Computed values

Compound; Symmetry; Theory; Remark; top zone-centre optical mode [1/cm]; experiment
orthorhombic NaCdF3; Pnma, no. 62; r2SCAN meta-GGA; without LO-TO splitting; 457; -
BeSO4; I-4; r2SCAN+rVV10; without LO-TO splitting; 1134; -
orthorhombic CsCuO; Cmcm, no. 63; r2SCAN+rVV10; without LO-TO splitting; 633; -
rhombohedral TlAsTe2; R-3m, no. 166; r2SCAN meta-GGA; without LO-TO splitting; 159; -
trigonal NaCa(BF4)3; P312, no. 149; r2SCAN+rVV10; without LO-TO splitting; 1177; -
monoclinic IrSi3As3; Cm, no. 8; r2SCAN+rVV10; without LO-TO splitting; 476; -
tetragonal barium fluoroberyllate; I4_1/amd, no. 141; r2SCAN+rVV10; without LO-TO splitting; 820; -
monoclinic Cu2CoRhO4; C2/m, no. 12; DFT (PBEsol); without LO-TO splitting; 684; -
orthorhombic caesium tetrafluorobromate; Immm, no. 71; r2SCAN meta-GGA; without LO-TO splitting; 514; -
B2 table salt; -; r2SCAN meta-GGA; without LO-TO splitting; 95; NaCl (Fm-3m): highest zone-centre phonon 164 cm⁻¹ (film, far-infrared transmission)
BaLa2O4; Pnma; r2SCAN meta-GGA; without LO-TO splitting; 538; -
monoclinic TaO(AsO4); P2_1/c, no. 14; r2SCAN meta-GGA; without LO-TO splitting; 1056; -